Computed values

hexagonal WSi2; HSE; computed E_g 0.44 eV; vs experiment: WSi2 (hexagonal, P6222): band gap 0.4 eV (film, from temperature dependence of resistivity, resistivity versus temperature)
cubic Rb2Se, +2.4% biaxial (110) strain at constant perpendicular cell length; GW (G0W0@PBE); computed E_g 3.13 eV
LaYIn2O6 (space group P3m1); GGA-PBEsol; orientationally averaged effective hole mass (harmonic average) 4.825 mₑ
Zr2Rh4AlSb (space group #166), (0001) biaxial strain, ε = +1%; r²SCAN; a-axis lattice constant 4.530 Å; length of lattice vector c 22.50 Å; ρ_calc 9.255 g/cm3; mean NN distance 2.635 Å; shortest Sb–neighbor distance in the first coordination shell 2.894 Å; maximum first-shell bond length around antimony 3.237 Å
B1 SrSe, +2.4% [001] uniaxial strain, lateral dimensions fixed; GGA-PBEsol; ε_s 12.1; vs experiment: unstrained SrSe (Fm-3m): static permittivity 8.5
MgCdTe2 (space group P-4m2), -1.2% uniaxial strain along [001]; GGA-PBEsol (remark: without LO-TO splitting); highest optical phonon frequency at Γ 254 cm^-1
Sr2ZrTiO6 (space group #87); HSEsol; computed smallest valence-to-conduction band gap at the same k-point 4.081 eV
Au (space group Im-3m); MS2 (remark: doubtful); density of states within about 0.2 eV of the Fermi energy 0.277 states/eV per atom
Cd2ZnTe3 (space group Cm); GGA-PBE; lowest zone-centre optic mode frequency (negative when imaginary) 28.66 cm^-1
Ru2B3 (space group #194), (0001) biaxial strain, ε = +1%; PET-MAD-S 1.6 (machine-learned potential) (remark: without LO-TO splitting); highest optical phonon frequency at Γ 721 cm^-1
L12 Fe3Ga; DFT-LDA; net spin moment 1.61 Bohr magnetons per atom
LiNbO3-type MnTiO3; BLYP; net spin moment 0.00 Bohr magnetons per atom